Simulation summary

With DFT-r2SCAN, we obtain for C36 MgNi2 (P6_3/mmc) a K_0 of 137 GPa.

With DD-r²SCANH, we obtain for orthorhombic CaTiO3 (Pnma) a DD-r²SCANH direct–fundamental gap difference E_g,dir − E_g of 0.00 eV.

With a thermal average over PBEsol's bands (fitted to HSE06's), we obtain for BeAl2SiN4 (I-42m) a m*_cond (electrons, HSE06 bands) of 0.369 m_e.

With Meep, on r²SCAN, we obtain for Fe8Co2Si (C2/m) a 193 nm extinction ratio as a wire-grid polarizer of 15.0 dB and a wire grid polarizer transmission (193 nm) of 26 %.

With DFT-r2SCAN, we obtain for Mg8In (C2/m) a formation energy per atom of -0.04 eV per atom.

With DFT-r2SCAN, we obtain for Ba2DyReO6 (Fm-3m) a cell volume per atom of 14.7 Å³/atom.

With r²SCAN+rVV10, we obtain for GeSi3Te4 (R3m) a computed E_g of 0.00 eV.

Calculations on Ti2N2F (I4/mmm) with DFT-r2SCAN yield a r2SCAN electron-phonon resistivity at room temperature in the lowest-resistivity direction of 30.69 μΩ-cm.

Calculations on Ba9Ca3La4Fe8O30 (P1) with HSE06, on the structure from r²SCAN+U yield an electronic contribution to the dielectric constant of 4.13.

With r²SCAN with independent particles and HSE06's gap, we obtain for ScMoO4 (P-1) a polarization-dependent absorption edge shift of 0.19 eV, an independent-particle electronic dielectric constant of 6.61, a photovoltaic efficiency limit for an absorber thickness of 500 nm of 24.2 % and a linear absorption coefficient at a wavelength of 589 nm of 5.30 per μm.

Calculations on the (30-32) surface of LuPtSn (P-62m) with DFT-r2SCAN yield an electron work function of 3.99 eV.

Calculations on CdBeSe2 (I-42d) with r²SCAN+rVV10 yield a cell volume per atom of 21.9 Å³/atom.

With r²SCAN+rVV10, we obtain for AgInTe2 (I-42d) a κ_L along a at room temperature (BTE, r2SCAN) of 1.57 W/mK, a κ_lat,b (300 K, BTE, r2SCAN) of 1.57 W/mK, a κ_ph ∥ c (300 K, BTE, r2SCAN) of 1.69 W/mK, a MFP below which phonons contribute 50% of κ_lat at room temperature (r²SCAN, BTE) of 89.2 nm, an isotopically pure average lattice thermal conductivity at room temperature (r2SCAN, BTE) of 1.61 W/mK and a fractional four-phonon contribution to the inverse lifetime of heat-carrying phonons at room temperature from Boltzmann transport theory at the r2SCAN level of 34.6 %. As measured, AgInTe2 (I-42d) has a thermal conductivity of 1.57 W/(m K) (polycrystal, 295 K, less the electrons' part, laser flash) and a thermal conductivity of 0.015 W/(cm K) (chalcopyrite).

With DFT-r2SCAN, we obtain for La2(CN2)NCl (Cmmm) a κ_L along a at room temperature (BTE, r2SCAN) of 2.43 W/mK, a κ_lat,b (300 K, BTE, r2SCAN) of 2.63 W/mK, a κ_ph ∥ c (300 K, BTE, r2SCAN) of 5.97 W/mK, a MFP below which phonons contribute 50% of κ_lat at room temperature (r²SCAN, BTE) of 15.0 nm, an isotopically pure average lattice thermal conductivity at room temperature (r2SCAN, BTE) of 3.70 W/mK and a fractional four-phonon contribution to the inverse lifetime of heat-carrying phonons at room temperature from Boltzmann transport theory at the r2SCAN level of 15.5 %.

Calculations on BaMg5As4 (P-3m1) (temperature: 300, mass of: Ba, mass: 24.3) with Boltzmann equation in r²SCAN+rVV10, with Ba's mass set to 24.3 yield an off-diagonal share of the phonon thermal conductivity at room temperature from r2SCAN Boltzmann transport with one atomic species assigned a different mass of 11.96 %, a relative weight of four-phonon processes in the scattering of heat-conducting phonons at room temperature after changing the mass of one atomic species (r2SCAN Boltzmann transport) of 15.9 %, a phonon mean free path at 50% cumulative lattice thermal conductivity at room temperature (BTE, r2SCAN, one element's mass changed) of 7.9 nm, a r2SCAN phonon thermal conductivity in the a direction at room temperature from Boltzmann transport theory with one element's mass artificially altered of 1.93 W/mK, a b-direction κ_ph at room temperature from the Peierls–Boltzmann equation at the r²SCAN level, with one element assigned a different atomic mass of 1.93 W/mK and a κ_ph ∥ c (300 K, phonon BTE, DFT-r2SCAN, modified mass for one element) of 1.65 W/mK.

Calculations on LaZnGeH (P3m1) with r²SCAN+rVV10 yield a magnetic moment per atom of 0.00 Bohr magnetons per atom.

Calculations on Rb2S3 (Cmc2_1) with AMSET (on r²SCAN's bands) yield an electron mobility (μ_e) in the PD of 10.8 cm² V⁻¹ s⁻¹ and a μ_h (photodiode) of 0.6 cm² V⁻¹ s⁻¹.

Calculations on ZrNbHgC (P6_3mc) with DFT-r2SCAN yield a cell volume per atom of 16.8 Å³/atom.

Calculations on YHf2N3 (P-3m1) with DFT-r2SCAN yield a cell volume per atom of 12.4 Å³/atom.

Calculations on LiBa3Ti5Ta3O21 (Cmc2_1) (element: Ti) with r²SCAN, harmonic yield a 1D u_rms(Ti) at 298 K (r2SCAN) of 0.07 angstrom.

With G₀W₀@r²SCAN (with r²SCAN's spin-orbit coupling added), we obtain for Cd5Te4Se (P3m1) a computed minimum direct band gap (G0W0+SOC) of 1.10 eV and a lowest direct bandgap relative to the fundamental bandgap (one-shot GW with spin-orbit interaction) of 0.00 eV.

Calculations on LaAuCd (P-62m) (gap: HSE06) with Meep, on r²SCAN yield a mask-induced best-focus difference between two pitches of 10.0 nm and a dense-line contrast of the mask of 95.0 %.

Calculations on 6H-SiC (P63mc) with DFT-HSE06 yield a computed E_g of 2.91 eV. As measured, SiC (P63mc) has a band gap of 3.0 eV (6H, indirect).

With DFT-r2SCAN, we obtain for Nb3Cu (P4/nmm) a shear elastic modulus of 40 GPa and a Young's modulus of 110 GPa.